zinc-blende tantalum carbide by r2SCAN -> formation energy per atom -0.26 eV atom⁻¹ [measured: TaC (cubic, Fm-3m): formation enthalpy = -142.7 kJ/mol (298 K)]
ordered PtNiGe₀.₅Si₁.₅ (Pm, no. 6) by PBE -> formation energy per atom -0.54 eV atom⁻¹
CaZnZr₂O₆ (P4/mmm, no. 123) by MACE-MPA-0 (machine-learned potential) -> lowest ω_opt(Γ) (< 0 if imaginary) -184.7 cm^-1
SrHfP₂ (R3̄m, no. 166), at 1.5 gigapascals by PBEsol -> ΔV/V -1.723 %
ordered W₀.₅Mo₀.₅ (Cmme, no. 67), at 12 gigapascals by PET-OMat-S (machine-learned potential) (remark: without LO-TO splitting) -> maximum zone-center phonon frequency (no LO-TO splitting) 269 cm^-1
BiTe (P-3m1) by PBE+D3(BJ) -> volume per atom 33.7 Å³/atom [measured: volume = 33.94 Å³/atom (diffraction)]
ordered In₁.₅Ga₀.₅O₃ (R3, no. 146), +2.25% shear deformation between [0001] and [112̄0] by TPSS -> computed VBM–CBM gap 1.21 eV
ordered WS₁.₅Se₀.₅, freestanding sheet, in-plane strain: +3%, biaxial by Stillinger-Weber (force field) -> total energy per atom referenced to zero strain 23.46 meV atom⁻¹, avg. in-plane σ_2D (tension > 0) 4.035 N/m
Pd₅TlAs (P4/mmm, no. 123) by PET-OMat-S (machine-learned potential) -> volume per atom 17.0 Å³/atom
half-Heusler ZrPdSn by PBEsol -> volumetric mass density 8.363 g/cm^3, mean nearest-neighbour distance 2.732 Å, unit-cell parameter a 6.310 Å, average nearest-neighbor distance at the 4-coordinate Zr site 2.732 Å [measured: density = 8.32 g/cm³ (AgAsMg type, powder, X-ray density), a = 6.321 Å (AgAsMg type, powder)]
MnPd (R3̄m, no. 166) by PBE (remark: not the ground state) -> mean density of states in a window of roughly ±0.2 eV centred on E_F 0.716 states/eV per atom, average band velocity magnitude at E_F 4.902 10⁵ m/s, spin polarization around the Fermi energy -54.25 %, largest single-site spin moment (m_max) 3.779 μB [measured: MnPd (CuAuI type, P4/mmm): ordered moment = 4.4 μB (for Mn, 298 K, neutron diffraction)]
Ta₂O₅ (tantalum pentoxide) (Pmmn, no. 59), +2.25% biaxial strain parallel to (001), zero out-of-plane strain by PBEsol -> lowest ω_opt(Γ) (< 0 if imaginary) -69.43 cm^-1
AsTaF₈ (Cmmm, no. 65) by PET-MAD-S 1.6+D3(BJ) (machine-learned potential) -> bulk modulus 20 GPa
Ba₂CuS₃ (P6̄, no. 174) by LDA -> magnetization M 0.00 μ_B/atom
hcp iron, under uniaxial strain of +3% in the [112̄0] direction by PBE (remark: doubtful) -> unit-cell parameter a 2.462 Å, c-axis lattice parameter 3.865 Å, volumetric mass density 8.976 g/cm^3, mean nearest-neighbour distance 2.400 Å, d_min(Fe–first shell) 2.400 Å, maximum first-shell bond length around iron 2.532 Å [measured: unstrained Fe (Im-3m): density = 7.86 g/cm³ (pure)]
TiSiO₄ (titanium orthosilicate) (Cc, no. 9) by r2SCAN -> average nearest-neighbor distance at the 4-coordinate Ti site 1.801 Å
Re3S4Cl (P-1), +3% biaxial strain in the (001) plane, other dimensions held by PBE+D3(BJ) (remark: doubtful) -> electron band mass 1.30 m_e
ordered Zr₀.₅Ti₀.₅SSe (P3m1, no. 156) by LDA -> volume per atom 20.7 Å³/atom
wurtzite gallium phosphide (P6₃mc, no. 186) by HSE06@PBE -> computed VBM–CBM gap 2.16 eV [measured: GaP (wurtzite, P63mc): band gap = 2.13 eV (nanostructure, 4 K)]
Cu₂GaBTe₄ (I4̄, no. 82) by PET-OMAD-S (machine-learned potential) -> shear modulus (VRH average) 29.75 GPa, Young's modulus (Voigt–Reuss–Hill average) 77.21 GPa, C11 91.18 GPa, C12 50.17 GPa, C13 50.68 GPa, C33 87.69 GPa
Li₇BiO₆ (R3, no. 146) by PET-OMat-S (machine-learned potential) -> volume per atom 10.2 Å³/atom
B2 cobalt aluminide (Pm3̄m, no. 221), (110) plane strained biaxially by +0.5% by EAM (force field) -> lowest ω_opt(Γ) (< 0 if imaginary) 358.6 cm^-1
zinc-blende SiGe (F-43m) by r2SCAN -> computed VBM–CBM gap 0.78 eV [measured: Si0.5Ge0.5 (alloy, amorphous): optical gap = 1.43 eV (film, hydrogenated a-Si,Ge:H, about 50 at.% Ge, magnetron sputtered, Tauc plot)]
AuSn₂Sb₂ (Aea2, no. 41), (001) plane strained biaxially by -2% by PBE (remark: doubtful) -> mean density of states in a window of roughly ±0.2 eV centred on E_F 0.459 states/eV per atom
Ni₄MnCu₃ (I4/mmm, no. 139) by MACE-MPA-0 (machine-learned potential) (remark: without LO-TO splitting) -> maximum zone-center phonon frequency (no LO-TO splitting) 268 cm^-1
Si₂CGe (P3m1, no. 156) by r2SCAN (remark: doubtful: it includes the strain energy of another functional's geometry) -> formation energy per atom 0.37 eV atom⁻¹
BiAs₃Se₃Te₃, freestanding sheet, in the BiSb₃Se₃Te₃ lattice by r2SCAN (remark: doubtful) -> hole effective mass (harmonic mean over directions) 0.544 m_e
MoSe₂ (molybdenum diselenide), freestanding sheet, in-plane strain: -3%, biaxial by PET-OMAD-S (machine-learned potential) (remark: without LO-TO splitting) -> maximum zone-center phonon frequency (no LO-TO splitting) 361 cm^-1
L12 Pt₃Ni (Pm3̄m, no. 221) by PBEsol (remark: not the ground state) -> mean density of states in a window of roughly ±0.2 eV centred on E_F 1.678 states/eV per atom, spin polarization around the Fermi energy -41.61 %, largest single-site spin moment (m_max) 0.657 μB
InSi₂TaO₈ (I4̄m2, no. 119) by PBE -> hole effective mass (harmonic mean over directions) 2.622 m_e
MnVN₂Br₂ (P6̄m2, no. 187), +1.5% biaxial strain parallel to (0001), zero out-of-plane strain by LDA -> mean density of states in a window of roughly ±0.2 eV centred on E_F 0.501 states/eV per atom, spin polarization around the Fermi energy 23.02 %, largest single-site spin moment (m_max) 4.146 μB
NbWS₂Se₂, freestanding sheet, in-plane strain: -0.75%, biaxial by PBE -> mean nearest-neighbour distance 2.487 Å, thickness d from the bottommost to the topmost atom 3.546 Å, d_min(S–first shell) 2.399 Å, maximum first-shell bond length around sulfur 2.523 Å